DFT results

Within r2SCAN, Sm7Rh3 (P63mc) is found to have an E_f of -0.6 eV atom⁻¹.
Within r²SCAN + SOC, LaPt2 (P6/mmm, no. 191) is found to have a local orbital moment on Pt for spin quantisation along the c axis of 0.043 μB and a Pt orbital moment for magnetization along the a axis of 0.018 μB.
CB electrons in FeOCl-type TiNI was studied in r²SCAN + SOC (remark: The undoped crystal's own electrons and holes change the coefficient by 10 μV/K or more up to 10¹⁹ per cm³ at 300 K, up to 10²⁰ at 600 K and up to 10²⁰ at 900 K, and the second set's often at heavier doping and lower temperature too. Those values, of which some even have their sign reversed, hang on the gap, and on giving electrons and holes the same relaxation time. r2SCAN usually makes a gap too narrow. HSE06 gives these bands a gap of 0.47 eV), where its maximum power factor divided by relaxation time at 600 K with a Seebeck coefficient magnitude of at least 100 μV/K equals 7.0 ×10¹⁰ W/(m K² s).
Within r2SCAN, CsCl-type LaMg is found to have a V/N of 32 Å³/atom. In experiments on LaMg (Pm-3m), the volume is 31.17 Å³/atom (diffraction).